Simulation summary

- Mg3 Mn4 O7 in Immm, no. 71, biaxially strained by -3.6% in the (100) plane, cell otherwise fixed: GGA-PBEsol electronic DOS in a window of about ±0.4 eV centered on the Fermi energy 0.338 states/eV per atom, spin polarization ratio near the Fermi energy 5.21 %, maximum atom-resolved spin moment 3.967 Bohr magnetons, strain energy 28.67 meV/atom, avg. in-plane stress (+ = tension) -12.65 GPa
- L12 NbZn3: r²SCAN (remark: doubtful: it includes the strain energy of another functional's geometry) ΔHf -0.2 eV atom⁻¹
- Al1 Au4 Ga3 O8 in P-3m1, no. 164: GGA-PBEsol (remark: doubtful) electronic DOS in a window of about ±0.4 eV centered on the Fermi energy 0.058 states/eV per atom
- Mg3 S7 Se1 Zn5 in P3m1, no. 156: PW91 directionally averaged hole effective mass (harmonic mean) 0.455 m0
- wurtzite ZnS in P63mc, +0.8% uniaxial strain along [11-20]: GGA-PBEsol (remark: without LO-TO splitting) highest optical phonon frequency at Γ 336 1/cm; vs experiment: unstrained ZnS (F-43m): highest zone-centre phonon = 277 cm⁻¹ (Raman scattering at room temperature)
- wurtzite ZnSe in P63mc: GGA-PBEsol (remark: without LO-TO splitting) highest optical phonon frequency at Γ 218 1/cm; vs experiment: ZnSe (zinc blende, F-43m): highest zone-centre phonon = 205 cm⁻¹ (powder, 300 K, Raman scattering)
- Bi2As4SeTe8 in Cm: DFT-LDA (remark: doubtful) CBM effective mass 0.07 m0
- Co3 Cu1 Ni1 in R3m, no. 160, -0.8% [0001] uniaxial strain: SevenNet-0 (machine-learned potential) strain energy 0.491 meV/atom, σ (uniaxial, tension positive) -1.765 GPa
- Gd2 Hg1 Si3 in P6/mmm, no. 191: PBE+U maximum atom-resolved spin moment 6.940 Bohr magnetons
- Cu1 Mo2 in P-3m1, no. 164: GGA-PBE (remark: doubtful: it includes the strain energy of another functional's geometry) ΔHf 0.4 eV atom⁻¹
- lithium scandium oxide (LiScO2) in P6_3/mmc, no. 194: GGA-PBE directionally averaged hole effective mass (harmonic mean) 1.153 m0
- Al3 O6 Sc1 in P-3m1, no. 164: GGA-PBEsol lattice parameter a 3.116 Å, lattice constant c 11.58 Å, density 3.785 g cm⁻³, ⟨dNN⟩ 1.893 Å, shortest Al nearest-neighbour distance 1.799 Å, maximum distance from Al to its first-shell neighbors 2.017 Å
- Ag2In2SSe3 in C2, -1.5% uniaxial strain along [100]: DFT-LDA maximum distance from S to its first-shell neighbors 2.479 Å, ⟨ε⊥⟩ 0.590 %
- Al1 In1 N3 Sc1 in P3m1, no. 156: PET-OMat-S (machine-learned potential) elastic modulus C44 59.14 GPa, Poisson's ratio (Voigt–Reuss–Hill average) 0.315, longitudinal sound velocity vl (polycrystalline) 6.951 km s⁻¹, vt (polycrystal) 3.616 km s⁻¹, θD from elastic constants 503.0 K
- Ni3 Pb2 Zn3 in Pmm2, no. 25: vdW-DF-cx computed band gap Eg 0.0 eV
- Ba1 O2 Ru1 S1 in P4/mmm, no. 123: GGA-PBE atomic volume 16 Å³/atom